wurtzite AlN, neutral O interstitial, 36-atom cell, Al-rich growth conditions | SevenNet-0 (machine-learned potential) | defect formation energy: 1.45 eV
tetragonal SnCO4(100) surface (space group #82), 7.3-Å-thick slab | HSE06@PBE | conduction band minimum below the vacuum level: 5.22 eV
orthorhombic NiCu3 (space group #47) | DFT (PBE) | average volume per atom: 11.6 Å³/atom
trigonal C2Si(11-20) surface (space group #156), 8.8-Å-thick slab | non-SCC DFTB (tight binding) | surface energy: 2.05 J m⁻²
hexagonal WSSe (space group #187), Mo on the W site (next to 6 S), substituted fraction x = 1/8 | PBE+D3(BJ) | unit cell dimension a: 3.215 Å | lattice parameter c: 12.45 Å | average of the 6 shortest interatomic distances from the doping site: 2.420 Å | per-atom volume change ΔV/V_0: -0.080 %
WMo3 (space group Immm), Ta substituting for Mo (next to 6 Mo and 2 W), 16.7% Ta | rSCAN | density of states within about 0.4 eV of the Fermi energy: 0.482 states/eV per atom
cubic ordered Cd0.5Zn0.5In2O4 (space group #216), neutral In vacancy defect, 28 atoms/cell | PBE+D3 | net magnetic moment of the simulation cell (spin only): 3 μ_B | largest on-site spin moment: 0.406 μ_B
monoclinic ZrSe2 (space group #14), As on the Se site (4-fold site), substituted fraction x = 1/16 | MACE-MPA-0 (machine-learned potential) | substitutional energy: 1.32 eV
BaSrCuO3 (space group Pmmn) | DFT (PBE) | formation energy per atom: -2.00 eV/atom
GeSiC (space group P3m1), (11-20) surface, 8.3 Å film | DFT (PBEsol) | work function φ: 4.62 eV
TeSe5 (space group P1), neutral Se interstitial, 30-atom cell | DFT (PBE) | computed largest energy gap near the Fermi level: 0.787 eV | computed E_gap (HOMO-LUMO): 0.787 eV
trigonal MnFeTe2(10-10) surface (space group #164), 3.5-Å-thick slab | AM05 (remark: doubtful: it includes the strain energy of another functional's geometry) | surface energy: 0.69 J m⁻²
alpha-PtO2 (space group #164), two-dimensional (2D) nanosheet, 4L | PBE+D3(BJ) | electron effective mass m*: 0.92 m0
trigonal ordered In0.5Ga0.5S (space group #156), two-dimensional (2D) nanosheet, 3L | r2SCAN+D3(BJ) | computed direct band gap: 1.748 eV
CrMnAlSb (space group P21), (001) surface, 5.0 Å film | DFT (PBE) | net magnetic moment μ: 1.66 μB per atom
monoclinic ordered RuSbTe0.5S0.5 (space group #4) | PET-OMat-S (machine-learned potential) | formation energy per atom: -0.33 eV/atom
tetragonal Sc2AsPO8 (space group #119) | optB88-vdW | computed energy gap: 3.65 eV
rhombohedral TaNbCN (space group #160), neutral Ta-on-Nb antisite, 28-atom supercell, referenced to the pure elements | r2SCAN meta-GGA | defect formation energy: 0.14 eV
RbCu4S3 (space group P4/mmm), neutral Cu vacancy, 32-atom cell, from the pure elements | DFT (PBE) | defect formation energy: 0.26 eV
rhombohedral InGaZnO4 (space group #160) | DFT (PBE) | computed largest energy gap near the Fermi level: 1.385 eV | computed E_gap (HOMO-LUMO): 1.385 eV; vs experimental value: InGaZnO4 (R-3m): band gap 3.27 eV (powder, optical gap)
L12 TiZn3 | DFT (PBEsol) | density of states within about 0.4 eV of the Fermi energy: 0.694 states/eV per atom
MoTe2, sheet | r2SCAN meta-GGA | conduction band minimum below the vacuum level: 3.88 eV
monoclinic ordered Mg0.4Hg0.4Zn0.2Te(010) surface (space group #8), 9.0-Å-thick slab | WC (remark: doubtful: it includes the strain energy of another functional's geometry) | surface energy: 0.30 J m⁻²
Au2Cu (space group P-3m1), (0001) surface, 6.7 Å film | r2SCAN meta-GGA (remark: doubtful) | density of states within about 0.2 eV of the Fermi energy: 0.306 states/eV per atom
trigonal ordered Zr0.5Ti0.5SSe (space group #164), neutral Se vacancy defect, 24-atom supercell, referenced to the pure elements | PET-OMat-S (machine-learned potential) (remark: doubtful: it includes the strain energy of another functional's geometry) | defect formation energy: 2.13 eV
rhombohedral ordered Mg0.6Zn0.4O (space group #166), F on the O site (site 3 of 3), substituted fraction x = 1/20 | r2SCAN+D3(BJ) (remark: doubtful: it includes the strain energy of another functional's geometry) | substitutional energy: 1.68 eV
hexagonal Pt2Si(10-10) surface (space group #189), 22.5-Å-thick slab | r2SCAN+rVV10 | work function φ: 5.25 eV; vs experimental value: Pt2Si (I4/mmm): work function 5.6 eV
hexagonal GaP | SevenNet-0 (machine-learned potential) | formation energy per atom: -0.42 eV/atom; vs experimental value: GaP (F-43m): formation enthalpy -103 kJ/mol (from red phosphorus, at 298 K, by solution calorimetry in liquid tin)
w-BN (space group P63mc), (10-10) surface, 19.9 Å film | DFT (PBEsol) (remark: doubtful: it includes the strain energy of another functional's geometry) | surface energy: 2.27 J m⁻²
orthorhombic ordered Mg0.5CdZn0.5SO (space group #38) | PBE+D3(BJ) | max. Γ phonon freq. (computed cell): 548.8 cm⁻¹
tetragonal Ca2Sb (space group #139) | DFT (PBEsol) | formation energy per atom: -0.91 eV/atom
trigonal Zn3SSe2 (space group #156), neutral Zn vacancy defect (next to 1 S and 3 Se), 24 atoms/cell | DFT (PBE) | avg. 1NN radial relaxation around the defect (+ outward, − inward): -0.074 Å | maximum atomic displacement in the host lattice: 0.087 Å